{"formula": "In2AlN3", "case": "film with its surfaces parallel to the (100) planes, ca. 10 Å thick, in the ordered crystal's own setting, outermost In sites occupied by Sc", "xc": "WC", "theoretical band-gap energy [eV]": 1.64}
{"formula": "orthorhombic CoSbS", "sg": "Pbca, no. 61", "xc": "PET-MAD-S 1.6 (machine-learned potential)", "average volume per atom [A^3/atom]": 16.8, "expt.": "volume 16.90 Å³/atom (diffraction)"}
{"formula": "FeB-type TiSi", "sg": "Pnma", "case": "(001) surface, 4.9 Å film", "xc": "LDA", "surface formation energy [J m⁻²]": 2.79}
{"formula": "YCu", "sg": "Pm-3m", "xc": "LDA", "average volume per atom [A^3/atom]": 19.4}
{"formula": "Nb2As3P", "sg": "Cm", "case": "(010) surface, 5.0 Å film", "xc": "rev-vdW-DF2", "remark": "doubtful: it includes the strain energy of another functional's geometry", "surface formation energy [J m⁻²]": 1.85}
{"formula": "tetragonal Sr2TiRuO6", "sg": "I4/m, no. 87", "case": "fluorine incorporated on the oxygen sublattice (F_{O}) (6-fold site), 16.7% F doping", "xc": "PBE", "net spin magnetic moment per cell [Bohr magnetons]": 0.966, "highest spin magnetic moment among all atomic sites [Bohr magnetons]": 0.825}
{"formula": "WC-type MoN(11-20) surface", "sg": "P-6m2, no. 187", "case": "4.3-Å-thick slab", "xc": "LDA", "remark": "doubtful: it includes the strain energy of another functional's geometry", "surface formation energy [J m⁻²]": 2.70}
{"formula": "L12 AuCu3(111) surface", "sg": "Pm-3m, no. 221", "case": "8.6-Å-thick slab", "xc": "LDA", "remark": "doubtful: it includes the strain energy of another functional's geometry", "surface formation energy [J m⁻²]": 1.59}
{"formula": "ZnSiN2", "sg": "R3m", "case": "neutral N interstitial, 28-atom cell", "xc": "PBEsol", "maximum displacement of a host atom from its unrelaxed position [angstrom]": 0.751}
{"formula": "monoclinic MoReS4", "sg": "Cm, no. 8", "case": "isolated sheet, 3L", "xc": "PBE+D3(BJ)", "N(E) within ~0.2 eV of E_F [states/eV per atom]": 0.459}
{"formula": "monoclinic ordered MgSe0.4Te0.6(100) surface", "sg": "C2/m, no. 12", "case": "4.6-Å-thick slab", "xc": "PBEsol+D3", "EA [eV]": 3.95}
{"formula": "ordered BiTa0.5Nb0.5Se4", "case": "isolated sheet", "xc": "HSE06", "theoretical band-gap energy [eV]": 0.00}
{"formula": "Nb2CAs MAX phase", "sg": "P63/mmc, no. 194", "case": "neutral arsenic self-interstitial (As_{i}), 32-atom host supercell, chemical potentials taken from the elemental phases", "xc": "PBEsol", "formation energy [eV]": 6.13}
{"formula": "trigonal Al6As5Sb", "sg": "P3m1, no. 156", "case": "tin incorporated on the arsenic sublattice (Sn_{As}) (site 2 of 5), 1 out of 20", "xc": "HSE06", "remark": "doubtful", "theoretical widest gap in the density of states around E_F [eV]": 1.038, "net spin magnetic moment per cell [Bohr magnetons]": 0.000, "highest spin magnetic moment among all atomic sites [Bohr magnetons]": 0.000}
{"formula": "tetragonal Hf2SiAs3", "sg": "P-4m2, no. 115", "case": "lead incorporated on the arsenic sublattice (Pb_{As}) (8-fold site), 1 out of 12", "xc": "r2SCAN", "cell parameter a [angstrom]": 3.678, "unit-cell parameter c [angstrom]": 8.214, "average distance from the dopant site to its 8 nearest neighbors [angstrom]": 2.801, "change in cell volume per atom [%]": 2.558}
{"formula": "InN", "case": "carbon incorporated on the nitrogen sublattice (C_{N}), 12.5% C doping", "xc": "PBE", "cell parameter a [angstrom]": 3.586, "unit-cell parameter c [angstrom]": 5.839, "average distance from the dopant site to its 4 nearest neighbors [angstrom]": 2.195, "change in cell volume per atom [%]": 1.025}
{"formula": "Li6AgZn", "sg": "R-3m", "case": "neutral Li interstitial, 32-atom cell", "xc": "PW91", "N(E) within ~0.4 eV of E_F [states/eV per atom]": 0.399}
{"formula": "orthorhombic TaWMo2Si8", "sg": "Cmm2, no. 35", "xc": "PBE", "theoretical band-gap energy [eV]": 0.00}
{"formula": "monoclinic Na6ZnSn2(010) surface", "sg": "C2/m, no. 12", "case": "5.4-Å-thick slab", "xc": "PBEsol", "WF [eV]": 2.38}
{"formula": "orthorhombic Al3P2As(100) surface", "sg": "Imm2, no. 44", "case": "3.9-Å-thick slab", "xc": "PBEsol", "E_vac − E_VBM [eV]": 5.91}
{"formula": "TiSiCO6", "sg": "P2", "xc": "PBEsol", "average volume per atom [A^3/atom]": 13.4}
{"formula": "rhombohedral BiSbSeTe2", "sg": "R3m, no. 160", "case": "isolated sheet, 3L", "xc": "HSE06@PBE", "remark": "doubtful", "EA [eV]": 4.30}
{"formula": "rhombohedral Sb2SeTe2", "sg": "R3m, no. 160", "case": "isolated sheet, 2L", "xc": "r²SCAN+D3(BJ)", "remark": "doubtful", "E_vac − E_VBM [eV]": 4.48}
{"formula": "HfZrS4", "sg": "P2/m", "case": "sheet, 3 layers", "xc": "PBE+D3(BJ)", "hole eff. mass (directional harmonic avg.) [m_e]": 0.267}